Computed values

Formula	Space group	Theory	Calculated fundamental gap including spin–orbit effects [eV]	experimental value
Sr5ZrTi4O15	R-3m	HSE06	3.53	SrTi0.8Zr0.2O3 (alloy, Pm-3m): band gap 3.19 eV (nanostructure, UV-visible absorption onset)